r2SCAN-L run on Ga3Pd2 (P-3m1, No. 164) finished: enthalpy of formation = -0.48 eV atom⁻¹
N12 run on Sn2Rh (Fm-3m, No. 225), +2% biaxial strain in the (001) plane finished: lowest zone-center optical phonon frequency (negative if imaginary) = 133.6 cm⁻¹
PBEsol+D3 run on Ba2GeO4 (I4/mmm, No. 139) finished: cell volume per atom = 14.7 Å³ per atom
DFT-PBEsol run on CaSr2BaTe4 (P2/m, No. 10), -0.5% biaxial strain in the (100) plane finished: static dielectric constant κ = 12.8
WC run on ZrSi2 (Cmcm, No. 63), -3% biaxial strain in the (001) plane finished: electronic density of states near the Fermi level (within about 0.2 eV) = 0.205 states/eV per atom, strain energy = 25.02 meV atom⁻¹, avg. in-plane stress (+ = tension) = -8.262 GPa
DFT-r2SCAN run on WSe4 (P4/mcc, No. 124) finished: theoretical band gap E_g = 0.00 eV
DFT-r2SCAN run on Ru5Re3 (P-6m2, No. 187) finished: cell volume per atom = 13.9 Å³ per atom
DFT-PBEsol run on NiCoW2 (Pmm2, No. 25) finished: lowest zone-center optical phonon frequency (negative if imaginary) = 72.27 cm⁻¹
r2SCAN+D4 run on Zn3CdMgS5 (R3m, No. 160), -2% biaxial strain in the (0001) plane finished: cell volume per atom = 20.5 Å³ per atom
r2SCAN+rVV10 run on WNi4 (I4/m) finished: enthalpy of formation = -0.07 eV atom⁻¹
DFT (LDA) run on Re2SSeTe2 (P3m1) finished: cell volume per atom = 20.6 Å³ per atom
MS-B86bl run on Cu2YLa (Fm-3m, No. 225) finished: theoretical band gap E_g = 0.00 eV
SevenNet-0 (machine-learned potential) run on monoclinic Ga2S3 (Cc), +1.2% biaxial strain in the (001) plane finished: cell volume per atom = 23.0 Å³ per atom [measured: unstrained Ga2S3 (Cc): volume 21.34 Å³/atom (294 K, diffraction)]
DFT-PBEsol run on Ta2ZnGa3 (R-3m) finished: cell volume per atom = 14.8 Å³ per atom
DFT-HSE06 run on LiPdH (P4/mmm) finished: electronic density of states near the Fermi level (within about 0.2 eV) = 0.118 states/eV per atom
r2SCAN-L run on Rb2NaTcO4 (I-4) finished: cell volume per atom = 18.1 Å³ per atom
DFT-PBEsol run on MoCr2Nb2Ta (Cmmm, No. 65) finished: cell volume per atom = 15.1 Å³ per atom
HSEsol run on SbSeH (P-1) finished: electronic density of states near the Fermi level (within about 0.2 eV) = 0.237 states/eV per atom
DFT-r2SCAN run on Ti2NbCu (Fm-3m), on the lattice of Ti2NbPd finished: electronic density of states near the Fermi level (within about 0.2 eV) = 0.939 states/eV per atom, Fermi-surface average of v_F = 2.701 10⁵ m/s, ħω_p (directional average) = 3.824 eV, orientation-averaged ρλ product = 10.65 10⁻¹⁶ Ω m²
HSEsol run on ZnW3 (Pm-3n, No. 223) finished: cell volume per atom = 14.9 Å³ per atom
PET-OMAD-S (machine-learned potential) run on Ca2AsP7 (P1) finished: bulk elastic modulus = 48 GPa
MACE-MPA-0 (machine-learned potential) run on Ag2NiSi (P63/mmc) (remark: without LO-TO splitting) finished: highest-frequency Γ mode without LO–TO splitting = 286 cm⁻¹
DFT-PBEsol run on TaZrC2 (P-3m1, No. 164) finished: cell volume per atom = 11.8 Å³ per atom
HSE06+BSE run on SrBa2F6 (Immm, No. 71) finished: exciton binding energy (lowest direct state) = 1.137 eV, optical gap (lowest bright exciton) = 7.668 eV, n at 589 nm including e–h interaction = 1.554